Computed values

formula; symmetry; case; functional; remark; computed band-gap energy [eV]; measured
MnCu5Al; P4/mmm, No. 123; -; HSE12; not the ground state; 0.00; -
Zr4P; Pm-3m, No. 221; -; MS2; -; 0.00; -
CoAu3C6N6; P-31m, No. 162; -; HSE06; -; 4.32; -
paraelectric barium aluminum oxide; -; +2.4% strain along the [0001] axis, no transverse cell relaxation; MS2; -; 4.31; BaAl2O4 (P63): optical gap 6.5 eV (roughly, at 10 K, by ultraviolet excitation spectroscopy, on a powder)